{"compound": "SrNiZnSi", "space_group": "R3m", "method": "SevenNet-l3i5 (machine-learned potential)", "elastic constant C44 [GPa]": 21.63, "Poisson's ratio (Hill average)": 0.300, "longitudinal speed of sound in a polycrystal [km/s]": 4.556, "transverse speed of sound in a polycrystal [km/s]": 2.434, "elastic Debye temperature [K]": 297.6}
{"compound": "ScNb2O6", "space_group": "P21", "system": "+2% uniaxial strain along [100]", "method": "DFT (r2SCAN)", "lattice constant a [Å]": 5.836, "lattice constant b [Å]": 4.697, "lattice constant c [Å]": 7.884, "density [g/cm³]": 5.040, "mean distance to the nearest neighbour [Å]": 1.989, "shortest distance from Nb to its first shell of neighbours [Å]": 1.930}
{"compound": "Ga4Te2SeS", "space_group": "R3m", "method": "DFT-LDA", "mean electron mass [electron masses]": 0.10}
{"compound": "C8H32B6CrO2", "space_group": "P21/c", "system": "at 3 GPa", "measured": "C8H32B6CrO2 (P21/c) at ambient pressure: volume 8.84 Å³/atom (193 K, diffraction)", "method": "rVV10", "remark": "not the ground state; doubtful: the cell isn't fully relaxed", "volume [Å³ per atom]": 7.1}
{"compound": "VS2H", "space_group": "R3m", "system": "on the lattice of NbS2H", "method": "r2SCAN+D3(BJ)", "remark": "doubtful: the result may have an error that comes from the set-up or the analysis", "elastic constant C44 [GPa]": 14.01}
{"compound": "cubic perovskite PbSnO3", "method": "r2SCAN+rVV10", "onset of strong absorption (10 per μm) [eV]": 3.900, "reflectance at 589 nm [%]": 17.38, "refractive index at 589 nm": 2.430, "extinction coefficient at 589 nm": 0.000, "refractive index at 193 nm": 2.127, "extinction coefficient at 193 nm": 1.851}
{"compound": "FeAu5", "space_group": "C2/m", "method": "DFT (r2SCAN)", "mean distance from the Fe site to its 12 nearest neighbours [Å]": 2.832}
{"compound": "PtGe", "space_group": "P63/mmc", "method": "hybrid DFT (HSE06)", "density of states within about 0.2 eV of the Fermi level [states/eV per atom]": 0.302}
{"compound": "TlSbF6", "space_group": "R-3", "system": "on the lattice of TlUF6", "method": "TM", "hole mass (harmonic mean over directions) [m_e]": 3.637}
{"compound": "Ni2Al3", "space_group": "I4/mmm", "system": "+2.4% uniaxial strain along [100]", "method": "DFT-LDA", "density of states within about 0.2 eV of the Fermi level [states/eV per atom]": 0.266}
{"compound": "hexagonal Pd2Si", "method": "mBEEF", "density of states within about 0.2 eV of the Fermi level [states/eV per atom]": 0.200}
{"compound": "NiAuAgIn2", "space_group": "P3m1", "method": "DFT (PBEsol)", "density of states within about 0.2 eV of the Fermi level [states/eV per atom]": 0.476}